GGA-PBEsol predicts that Ta4Al2CN in P-3m1 has a resistivity at 300 K of 19.5 μΩ cm.

In experiments on GaN (P63mc), the electron mobility is 1250 cm²/(V s) (wurtzite, 298 K), the electron mobility is 0.1 m²/(V s) (wurtzite, 300 K), the electron mobility is 0.12 m²/(V s) (hexagonal, 300 K) and the hole mobility is 30 cm²/(V s) (wurtzite, highest value). PBEsol on HSE06 bands+SOC predicts that gallium nitride has an electron mobility at 300 K (mean over directions) of 1773 cm²/(V s), an electron mobility at 300 K (in the basal plane) of 1824 cm²/(V s), an electron mobility at 300 K (along c) of 1671 cm²/(V s), an electron mobility at 300 K (along the stress) of 1824 cm²/(V s), an electron mobility at 300 K (across the stress, on average) of 1747 cm²/(V s) and a hole mobility at 300 K (mean over directions) of 63.06 cm²/(V s).

PBEsol+DMFT gives MnS in I-4m2 a calculated band gap of 2.40 eV.

PBE0-1/3+SOC predicts that the potassium platinum selenide K2PtSe2 in Cmc21 has a calculated band gap of 3.43 eV.

GGA-PBEsol predicts that the strontium copper nickel phosphide SrCuNiP2 in I-4m2 has a density of states within about 0.2 eV of the Fermi level of 0.295 states/eV per atom, a shear modulus (Hill average) of 73.64 GPa, a Young's modulus (Hill average) of 179.7 GPa, an elastic constant C11 of 210.2 GPa, an elastic constant C12 of 53.75 GPa and an elastic constant C13 of 67.27 GPa.

HSE06 predicts that HgSb2Te2Cl2 in C2/m (remark: doubtful: it includes the strain energy of another functional's geometry) has a formation energy of -0.37 eV/atom.

GFN1-xTB (tight binding) gives the copper lithium iodide Cu4LiI5 in R-3m a calculated band gap of 1.66 eV.

r²SCAN predicts that intermetallic LiMoOsAl in F-43m has a volume of 13.8 Å³/atom.

In the lab, unstrained CaO (Fm-3m) shows a volume of 13.95 Å³/atom (298 K, diffraction). LDA predicts that rock-salt CaO in Fm-3m (-1.6% uniaxial strain along [110]) has a volume of 12.9 Å³/atom.

Experimentally, TaNi3 (I4/mmm) has a volume of 12.26 Å³/atom (diffraction). LDA gives D022 TaNi3 in I4/mmm a volume of 11.5 Å³/atom.

GGA-PBEsol gives ScAgSiSn in Pmmm a volume of 18.6 Å³/atom.

r²SCAN gives the zirconium molybdenum ruthenium silicide Zr3MoRu2Si3 in Amm2 a density of states within about 0.2 eV of the Fermi level of 0.323 states/eV per atom.

HSE06 predicts that Hf4PdHg in P4/mmm has a formation energy of -0.40 eV/atom.

HSE06 predicts that the niobium cobalt nickel silicide NbCoNiSi2 in I-4m2 has a magnetic moment of 0.39 μB/atom.

GGA-PBEsol predicts that intermetallic Co2AuCu in P4/mmm has a density of states within about 0.2 eV of the Fermi level of 1.125 states/eV per atom, a mean Fermi velocity of 2.587 10⁵ m/s, a spin polarisation near the Fermi level of -77.43 %, a shear modulus (Hill average) of 72.42 GPa, a Young's modulus (Hill average) of 193.4 GPa and an elastic constant C11 of 255.3 GPa.

As measured, MnAu2 (I4/mmm) has a saturation moment per atom of 1.13 μB (tetragonal, in a saturating field, field-induced ferromagnetic state, fields up to 300 kOe, pulsed-field magnetization). TM gives intermetallic MnAu2 in I4/mmm a magnetic moment of 1.35 μB/atom.

HSE03 gives CaPdGa2Pb in I4mm a calculated band gap of 0.00 eV.

r2SCAN+rVV10 gives TiPt3S6Te2 in P3m1 a density of states within about 0.4 eV of the Fermi level of 0.630 states/eV per atom, a spin polarisation near the Fermi level of 8.99 % and a largest spin moment on one atom of 0.231 μB.

r²SCAN predicts that the cesium scandium sulfide CsScS2 in R-3m has a hole mass (harmonic mean over directions) of 0.540 m_e.

GGA-PBEsol predicts that the gold chromium oxide AuCrO2 in R-3m (fixed AuNiO2 cell) has a magnetic moment of 0.75 μB/atom.

PBEsol+DMFT gives Zr2VIn3 in R-3m a largest lasting moment of a d shell in the paramagnet of 1.713 μB, a largest instantaneous moment of a d shell of 2.530 μB and a mass enhancement of the quasiparticles of 2.548.

HSE06 predicts that the tungsten aluminum gallium sulfide W2AlGaS8 in Cm has a calculated band gap of 0.55 eV.

When unstrained NbSe2 (2H, P63/mmc) is measured, the band gap is 0 eV (a metal, no gap). SCAN+rVV10 predicts that niobium diselenide in P63/mmc (fixed CuSe2 cell) has a calculated band gap of 0.00 eV.

GGA-PBEsol predicts that intermetallic LiHfIrPb in F-43m has a volume of 17.0 Å³/atom.

GGA-PBEsol gives NaIn3P2Te2 in P-4m2 (fixed NaIn3P2Se2 cell) a lowest optical phonon at the zone centre (negative if imaginary) of -31.68 cm⁻¹.

GGA-PBEsol predicts that the cesium titanium selenide Cs2TiSe3 in Cmcm ((010) in-plane biaxial strain of +2%) has an energy relative to the unstrained cell of 3.399 meV/atom and a mean in-plane stress, positive in tension of 0.782 GPa.

r²SCAN gives the sodium lanthanum yttrium selenide Na2LaYSe4 in P2/m a hole mass (harmonic mean over directions) of 0.684 m_e.

GGA-PBEsol gives In3AuSb4 in I-42m (on the lattice of In3GaSb4) a density of states within about 0.2 eV of the Fermi level of 0.576 states/eV per atom.

GGA-PBEsol predicts that the barium calcium selenide Ba2CaSe3 in P-3m1 has a bulk modulus of 44 GPa.

GGA-PBEsol gives CdBe3S3Se in Pmm2 a lowest optical phonon at the zone centre (negative if imaginary) of 65.34 cm⁻¹, a mean electronic relative permittivity of 5.920 and a long-wavelength refractive index (mean over directions) of 2.433.

PET-OMAD-S (machine-learned potential) predicts that the cesium silver iridium chloride Cs2AgIrCl6 in P-3m1 has a volume of 29.0 Å³/atom.

GGA-PBEsol predicts that intermetallic Hf2NiSn3 in R-3m has a bulk modulus of 114 GPa.